First-principles data

Formula	Symmetry	Case	Method	Remark	Result	expt.
monoclinic Cd<sub>2</sub>Sn<sub>2</sub>AsSb<sub>3</sub>	C2	[100] axis strained uniaxially by +3%	SevenNet-l3i5 (machine-learned potential)	-	strain-induced change in total energy 2.577 meV/atom; σ (uniaxial, tension positive) 0.807 GPa	-
SrZnO2	R-3m	at 6 GPa	PET-OMAD-S (machine-learned potential)	-	softest optical mode frequency at q = 0 (negative if unstable) 136.1 1/cm	-
rhombohedral Ba<sub>2</sub>SnPbO<sub>6</sub>	R3	-	MACE-MPA-0 (machine-learned potential)	-	incompressibility 80 GPa	-
hexagonal TiCoGe	P6<sub>3</sub>/mmc	-	WC	-	DOS near E<sub>F</sub> (about ±0.2 eV) 0.851 states/eV per atom	-
Ta3MoGe2C2	P3m1	-	MACE-MPA-0 (machine-learned potential)	-	formation energy -0.41 eV/atom	-
SrCa	R-3m	-	MACE-MPA-0 (machine-learned potential)	-	formation energy 0.02 eV/atom	-
orthorhombic GaAl<sub>2</sub>Bi<sub>3</sub>	Imm2	-	PBEsol	-	incompressibility 43 GPa	-
orthorhombic BaSrMgAs<sub>2</sub>	Cmc2<sub>1</sub>	-	PBEsol	-	calculated bandgap 0.89 eV	-
CoNiCuAl2	P3m1	+3% shear strain between [0001] and [1-100]	r2SCAN	-	DOS near E<sub>F</sub> (about ±0.2 eV) 0.540 states/eV per atom; strain-induced change in total energy 1.899 meV/atom; τ<sub>shear</sub> 1.576 GPa	-
tetragonal InHCl	I4/mmm	under 4 GPa pressure	GW (G₀W₀@r²SCAN)	-	calculated smallest direct gap 3.948 eV	-
Ca2CdWO6	R3, no. 146	-	B1WC	-	calculated smallest direct gap 4.702 eV	-
trigonal NaRhS<sub>2</sub>	P-3m1	[11-20] axis strained uniaxially by +2%	r2SCAN	-	lattice parameter along the a axis 3.604 Å; c lattice constant 6.300 Å; ρ 4.398 g/cc; mean nearest-neighbor separation 2.514 Å; shortest bond length from S to its first coordination sphere 2.398 Å; distance from sulfur to the furthest atom in its first coordination sphere 2.414 Å	-
LiRhSe2	P-3m1	-	MS2	-	calculated bandgap 0.98 eV	-
cubic TaCo<sub>2</sub>Al	Fm-3m	-2.25% strain along [110], no Poisson relaxation	PBEsol	-	net magnetic moment μ 0.48 μB per atom	unstrained TaCo2Al (Fm-3m): saturation moment per atom 0.375 μB
2H-WSe<sub>2</sub>	-	under 4.5 GPa pressure	r²SCAN+D3(BJ)	-	lattice parameter along the a axis 3.256 Å; c lattice constant 12.48 Å; ρ 9.906 g/cc; mean nearest-neighbor separation 2.515 Å; shortest bond length from Se to its first coordination sphere 2.515 Å; distance from selenium to the furthest atom in its first coordination sphere 2.515 Å	WSe2 (P63/mmc) at ambient pressure: a = 3.28 Å; WSe2 (hexagonal, P63/mmc) at ambient pressure: density 9 g/cm³
monoclinic BaGe<sub>2</sub>Br<sub>6</sub>	C2/m	-	rSCAN	doubtful: it includes the strain energy of another functional's geometry	formation energy -1.26 eV/atom	-
rhombohedral MgZnGe<sub>2</sub>O<sub>6</sub>	R3	-	PBEsol	-	incompressibility 179 GPa	-
TaRuCo	P63/mmc	-	HSE06	without LO-TO splitting	top zone-centre optical mode 285 1/cm	-
cubic ScZrRuPt	F-43m	(001) in-plane biaxial strain of +2%	HSE06	-	DOS near E<sub>F</sub> (about ±0.2 eV) 0.496 states/eV per atom; mean carrier speed at the Fermi energy 5.809 10⁵ m/s; average in-plane normal stress (+ tensile, − compressive) 1.561 GPa	-
tetragonal Pb<sub>4</sub>MgS<sub>3</sub>Se<sub>2</sub>	I4mm	-	r2SCAN	-	volume per atom 26.4 Å³ per atom	-
monoclinic In<sub>4</sub>SSe	C2/m	-	PBEsol	-	calculated bandgap 0.00 eV	-
Pt4Pd6LiAg	I4/mmm	-	PBEsol	-	incompressibility 187 GPa	-
tetragonal Pt<sub>3</sub>Cd	P4/mmm	in the Pt<sub>3</sub>Au lattice	HSE06	-	DOS near E<sub>F</sub> (about ±0.2 eV) 0.635 states/eV per atom; mean carrier speed at the Fermi energy 5.948 10⁵ m/s	-
tetragonal InAl<sub>4</sub>Sb<sub>5</sub>	I-4m2	-	EV93	-	average high-frequency dielectric constant 11.44; mean long-wavelength refractive index 3.383	-